| Formula | Space group | System | experiment | Functional | Remark | Result |
|---|---|---|---|---|---|---|
| B2AsSb | R3m | -3% uniaxial strain along [0001] | - | PBEsol on HSE06 bands+SOC | - | electron mobility at 300 K (mean over directions) 331.7 cm²/(V s); electron mobility at 300 K (along the stress) 201.1 cm²/(V s); electron mobility at 300 K (across the stress, on average) 397.0 cm²/(V s); hole mobility at 300 K (mean over directions) 1489 cm²/(V s); hole mobility at 300 K (along the stress) 1421 cm²/(V s); hole mobility at 300 K (across the stress, on average) 1523 cm²/(V s) |
| bcc molybdenum | - | - | plasma energy 7.2 eV (295 K, Drude fit); Mo (Im-3m): product of resistivity and mean free path 6.2 10⁻¹⁶ Ω m² (film, 295 K, by Fuchs' model, Fuchs-Sondheimer fit of resistivity against thickness) | PW91 | - | density of states within about 0.2 eV of the Fermi level 0.645 states/eV per atom; mean Fermi velocity 7.717 10⁵ m/s; Drude plasma energy (mean over directions) 8.571 eV; resistivity times mean free path, ρλ (mean over directions) 6.029 10⁻¹⁶ Ω m² |
| CuLi2Sb | F-43m | +2% strain along [111], no Poisson relaxation | - | DFT-PBEsol | - | mean distance to the nearest neighbour 2.712 Å; shortest distance from Cu to its first shell of neighbours 2.710 Å; longest distance from Cu to its first shell of neighbours 2.773 Å |
| AlCoRhTi | P4mm | - | - | DFT-PBEsol | without LO-TO splitting | highest zone-center phonon frequency 400 cm-1 |
| AlRhMoNb | P4mm | - | - | PET-OMat-S (machine-learned potential) | doubtful: the cell is unstable against strain in DFT | elastic constant C11 216.9 GPa; elastic constant C12 186.6 GPa; elastic constant C13 143.7 GPa; elastic constant C33 286.5 GPa; elastic constant C44 -61.71 GPa |
| Ga4SbN3 | P-43m | - | - | DFT-PBE | - | energy of mixing from GaSb and GaN in the F-43m structure 472.4 meV/atom |
| rock-salt zinc oxide | - | - | ZnO (hexagonal (C6v)): band gap 3.44 eV (single crystal, direct) | HSE06@PBE | - | theoretical band gap 2.72 eV |
| TaNbC2 | P-3m1 | - | - | PET-OMAD-S (machine-learned potential) | - | formation energy -0.35 eV/atom |
| ordered Al0.5In0.5P | P-4m2 | - | - | DFT-PBEsol | - | shear modulus (Hill average) 38.13 GPa; Young's modulus (Hill average) 98.14 GPa; highest zone-centre vibration of the computed cell 413.3 cm⁻¹; energy of mixing from InP and AlP in the F-43m structure 11.18 meV/atom; Poisson's ratio (Hill average) 0.287; longitudinal speed of sound in a polycrystal 5.853 km/s |
| zinc-blende ZnSe | F-43m | under uniaxial strain of -2% in the [001] direction | unstrained ZnSe (F-43m): band gap 2.8 eV (0 K) | HSE06@PBE | - | theoretical band gap 2.32 eV |
| fluorite CdF2 | Fm-3m | -1% uniaxial strain along [001] | unstrained CdF2 (Fm-3m): highest zone-centre phonon 315 cm⁻¹ (300 K, Raman scattering) | DFT-PBEsol | without LO-TO splitting | highest zone-center phonon frequency 316 cm-1 |
| tetragonal cesium superoxide | - | (110) plane strained biaxially by +1% | - | DFT-PBEsol | - | theoretical band gap 0.00 eV |
| potassium iodide | Fm-3m | under an applied pressure of 3 GPa | KI (Fm-3m) at ambient pressure: linear thermal expansion coefficient 42.6 10⁻⁶/K (313 K); KI (NaCl structure, Fm-3m) at ambient pressure: Grüneisen parameter 1.47 (high-temperature limit) | DFT-PBEsol | doubtful: the k-mesh, or the interpolation on it, may be too coarse | mean linear thermal expansion coefficient at 300 K 18.95 10⁻⁶/K; mean Grüneisen parameter at 300 K 1.328 |
| WTaSi | P3m1 | - | - | DFT-r2SCAN | - | formation energy 0.25 eV/atom |
| Cu3Pt | Pm-3m | under an applied pressure of 1.5 GPa | - | PET-OMAD-S (machine-learned potential) | - | bulk modulus 190 GPa |
| ordered Ge0.5Sn0.5C | P-4m2 | - | - | DFT-PBEsol | - | formation energy 0.62 eV/atom |